Q: What does r²SCAN give for trigonal RuIrAgMo [P3m1]?
A: The formation energy is 0.2 eV/atom.

Q: What does LDA give for CaCu5-type LaCu5 [P6/mmm]?
A: The formation energy is -0.1 eV/atom.
In experiments on it, the formation enthalpy is -75.7 kJ/mol (298 K).

Q: What does LDA give for trigonal MoZr2C2N [P3m1]?
A: The formation energy is -0.9 eV/atom.

Q: What does LDA give for cubic ordered Zr0.25Ti0.75N [Pm-3m]?
A: The formation energy is -2.1 eV/atom.

Q: What does GGA-PBE give for hexagonal IrPt [P-6m2]?
A: The formation energy is 0.2 eV/atom.

Q: What does GGA-PBE give for trigonal Hf2VCN2 [P3m1] (remark: doubtful: it includes the strain energy of another functional's geometry)?
A: The formation energy is -1.4 eV/atom.

Task: estimate the LDA result for rhombohedral ordered Sn0.25Si0.75 [R3m] (remark: doubtful: it includes the strain energy of another functional's geometry).
Answer: formation energy 0.1 eV/atom

Task: estimate the GGA-PBEsol result for half-Heusler LuPdSb.
Answer: formation energy -1.1 eV/atom

Q: What does GGA-PBEsol give for tetragonal LaAu2B2 [I4/mmm]?
A: The formation energy is -0.1 eV/atom.

Task: estimate the PET-OMat-S (machine-learned potential) result for trigonal Ti2VCN2 [P3m1].
Answer: formation energy -1.3 eV/atom

Q: What does GGA-PBEsol give for cubic RhGa3 [Pm-3m]?
A: The formation energy is -0.2 eV/atom.
Experiment gives RhGa3 (P42/mnm) a formation enthalpy of -179.6 kJ/mol (powder, high-temperature direct synthesis calorimetry).

Task: estimate the SCAN result for orthorhombic In3PSb2 [Imm2].
Answer: formation energy -0.2 eV/atom

Q: What does rVV10 give for w-boron nitride [P63mc]?
A: The formation energy is -1.2 eV/atom.
In experiments on it, the formation enthalpy is -263.2 kJ/mol (powder, 298.15 K, fluorine bomb calorimetry).

Task: estimate the r²SCAN result for tetragonal TiCuAl [I4mm].
Answer: formation energy -0.3 eV/atom

Task: estimate the PET-OMAD-S (machine-learned potential) result for ZrSc3N4 [Pm-3m].
Answer: formation energy -2.1 eV/atom

Task: estimate the GGA-PBEsol result for hexagonal Sc2Si [P63/mmc].
Answer: formation energy -0.6 eV/atom

Q: What does r²SCAN give for LiCu2Si [Fm-3m] (remark: doubtful: it includes the strain energy of another functional's geometry)?
A: The formation energy is -0.2 eV/atom.

Task: estimate the LAK result for tetragonal ordered Ge0.5Sn0.5C [P-4m2].
Answer: formation energy 0.6 eV/atom

Task: estimate the PET-OMAD-S (machine-learned potential) result for MgCd2S3 [P3m1].
Answer: formation energy -0.9 eV/atom

Q: What does PET-OMat-S (machine-learned potential) give for tetragonal NbZrTi2N4 [P4/mmm]?
A: The formation energy is -1.5 eV/atom.

Q: What does LDA give for rhombohedral LiSbTe2 [R-3m]?
A: The formation energy is -0.4 eV/atom.

Task: estimate the r²SCAN result for tetragonal iridium diselenide [P42/mnm].
Answer: formation energy -0.1 eV/atom

Task: estimate the SevenNet-l3i5 (machine-learned potential) result for tetragonal K2CaF4 [I4/mmm].
Answer: formation energy -3.3 eV/atom

Task: estimate the GGA-PBEsol result for trigonal BeCdSSe [P3m1].
Answer: formation energy -0.6 eV/atom